{"compound": "BaZrPb₂O₇", "space_group": "Imma", "method": "LAK", "hole effective mass m_h* harmonically averaged over directions [m_e]": 0.997}
{"compound": "InGaAlP3", "space_group": "P3m1", "method": "LAK", "volume per atom [Å3/atom]": 22.8}
{"compound": "GeZn₂O₃", "space_group": "P3m1", "system": "in the CdZn₂O₃ lattice", "method": "DFT (PBE)", "average nearest-neighbour interatomic distance [Å]": 2.042, "mean distance between the germanium site and the 4 closest atoms [Å]": 2.220}
{"compound": "Sb₃AsSe₃", "space_group": "R3m", "system": "under uniaxial strain of +2.4% in the [11̄00] direction", "method": "r2SCAN+rVV10", "remark": "doubtful", "electron effective mass [m_e]": 2.15}
{"compound": "YIr2Si2", "space_group": "I4/mmm", "observed": "YIr2Si2 (P4/nmm): volume = 16.12 Å³/atom (293 K, diffraction)", "method": "DFT (PBE)", "volume per atom [Å3/atom]": 16.6}
{"compound": "Ga6TeSe2S3", "system": "sheet, -1.6% uniaxial strain along a shortest lattice vector", "method": "r2SCAN+D3(BJ)", "remark": "doubtful", "E_vac − E_VBM [eV]": 6.20}
{"compound": "WReP₄", "space_group": "Cm", "method": "RPBE", "density of electronic states g(E) within roughly 0.2 eV on either side of the Fermi level [states/eV per atom]": 0.342}
{"compound": "Tl₂CS", "space_group": "R3̄m", "method": "DFT (PBE)", "DOS at the Fermi level [states/eV per atom]": 0.542, "mean Fermi velocity ⟨v_F⟩ [10⁵ m/s]": 6.125}
{"compound": "ScPb₂BiO₆", "space_group": "Amm2", "method": "hybrid DFT (HSE06)", "computed lowest direct bandgap [eV]": 0.641}
{"compound": "alpha-PbO2-type ZnF₂", "observed": "ZnF2 (P42/mnm): band gap = 7.0 eV", "method": "DFT (PBE)", "computed bandgap [eV]": 3.52}
{"compound": "ordered GeSe₀.₅Te₀.₅", "space_group": "R3̄m", "method": "SevenNet-l3i5 (machine-learned potential)", "volume per atom [Å3/atom]": 25.0}
{"compound": "ordered Mg₀.₅Cd₀.₅Se", "space_group": "R3m", "system": "in the MgZnSe₂ lattice", "method": "MACE-MPA-0 (machine-learned potential)", "minimum optical phonon frequency ω_min at the Γ point (imaginary modes negative) [cm-1]": 19.12}
{"compound": "4H-SiC", "space_group": "P63mc", "system": "-0.75% biaxial strain in the (0001) plane", "observed": "unstrained SiC (24-layer polytype, R3m): volume = 10.37 Å³/atom (diffraction)", "method": "GFN1-xTB (tight binding)", "volume per atom [Å3/atom]": 11.2}
{"compound": "MoV3O8", "space_group": "C2/m", "method": "DFT (r2SCAN)", "density of electronic states g(E) within roughly 0.4 eV on either side of the Fermi level [states/eV per atom]": 0.409, "spin polarization ratio near the Fermi energy [%]": 94.24, "largest local spin magnetic moment μ_spin [Bohr magnetons]": 1.208}
{"compound": "BiCl₃", "system": "2D sheet, uniaxial strain of +1.6% in the sheet plane, transverse to the shortest primitive vector", "method": "DFT (LDA)", "remark": "doubtful", "hole effective mass m_h* harmonically averaged over directions [m_e]": 2.843}
{"compound": "PtAg₃", "space_group": "Pm3̄m", "method": "DFT (PBEsol)", "mean Fermi velocity ⟨v_F⟩ [10⁵ m/s]": 8.407}